Computed values

At the DFT (PBEsol) level, SrCaCo2O5 (Pmmm) (-1.6% biaxial strain in the (001) plane) shows a theoretical energy band gap of 0.00 eV. At the HSE06@PBE level, wurtzite GaP (P63mc) (-1.5% biaxial strain in the (0001) plane) shows a theoretical energy band gap of 2.07 eV. Experimentally, GaP (P63mc) has a band gap of 2.19 eV (nanostructure, film, 10 K, photoluminescence excitation). According to PBE0@PBE, Cd2Zn2S3Se (P3m1, trigonal) (+1.5% biaxial strain in the (0001) plane) has a theoretical energy band gap of 2.96 eV. According to r2SCAN meta-GGA, CoAl (cobalt monoaluminide) (P213, cubic) (remark: doubtful: so small a gap may close between the k-points) has a theoretical energy band gap of 0.05 eV. Experimentally, CoAl (Pm-3m) has a band gap of 0 eV (metallic, no gap). According to DFT (PBEsol), InAlP2 (P3m1, trigonal) has a theoretical energy band gap of 1.40 eV. Measurements on Al0.5In0.5P (alloy, F-43m) find a smallest direct gap of 2.61 eV (film, 6e+17 carriers per cm³, p-type cladding layer in laser structure, photoreflectance). According to MS2, TaSnS8 (P422, tetragonal) has a theoretical energy band gap of 0.00 eV. According to GW (G0W0@PBE), rutile-type silicon(IV) oxide (+1.2% shear strain between [100] and [001]) has a theoretical energy band gap of 8.52 eV. Experimentally, unstrained SiO2 (P42/mnm) has an optical gap of 8.75 eV (single crystal, 290 K, optical absorption threshold). According to GFN1-xTB (tight binding), W2SSe3 (P-6m2) (-1% uniaxial strain along [11-20]) has a theoretical energy band gap of 0.70 eV. At the DFT (PBEsol) level, MgZnO2 (P3m1, trigonal) shows a theoretical energy band gap of 1.58 eV. Experiment gives Mg0.5Zn0.5O (alloy) a band gap of 4.5 eV (film, metastable solid solution). According to PBE+D4, CaCl2 (Fm-3m) (+2% biaxial strain in the (001) plane) has a theoretical energy band gap of 4.73 eV. Measurements on unstrained CaCl2 (Pnnm) find a band gap of 10.5 eV (single crystal, XPS and quantum yield). At the DFT (PBEsol) level, Pb2InNbO6 (PIN) (Amm2, orthorhombic) shows a theoretical energy band gap of 2.81 eV. According to DFT (PBE), ZnInGaO4 (IGZO) (R3m, rhombohedral) has a theoretical energy band gap of 1.11 eV. In the lab, ZnInGaO4 (R-3m) shows a band gap of 3.5 eV (single crystal). According to DFT (PBEsol), Lu3Si2F (P-4m2, tetragonal) has a theoretical energy band gap of 0.00 eV. According to DFT-LDA, β-tin(II) selenide has a theoretical energy band gap of 0.17 eV. Experiment gives SnSe (Pnma) a band gap of 0.9 eV (indirect). According to PBE+D3(BJ), face-centered tetragonal indium metal (+3.6% biaxial strain in the (001) plane, other dimensions held) has a theoretical energy band gap of 0.00 eV. In experiments on unstrained In (I4/mmm), the band gap is 0 eV (a metal, no gap). At the HSE06@PBE level, Ge5SiN8 (R-3m) shows a theoretical energy band gap of 3.25 eV.